Formula  Symmetry  Method  Electrical resistivity at 300 K [μΩ cm]  measured
CaAu5  F-43m  r2SCAN  31.1  -
AsSiTa  P4/nmm  r2SCAN  42.5  AsSiTa (P4/nmm): resistivity = 398 μΩ cm (nanostructure, 725 nm, 300 K, four-terminal resistance)
Be2PtRh  Fm-3m  r2SCAN  2.8  -
AlIr2Mg  Fm-3m  r2SCAN  2.1  -
B4CaV  P6/mmm  r2SCAN  22.0  -
Al3Pt2  P-3m1  PBEsol  6.1  -
Ge2Lu3NiZn3  P-62m  r2SCAN  48.0  -
TaWB2  Amm2  PBEsol  12.8  -
Ag2Si2Yb  I4/mmm  r2SCAN  11.7  -
Au2BiLi  Cmcm  r2SCAN  21.5  -
NiCu2Zn  P4/mmm  r2SCAN  4.0  -
HfCu2  I4/mmm  PBEsol  35.5  -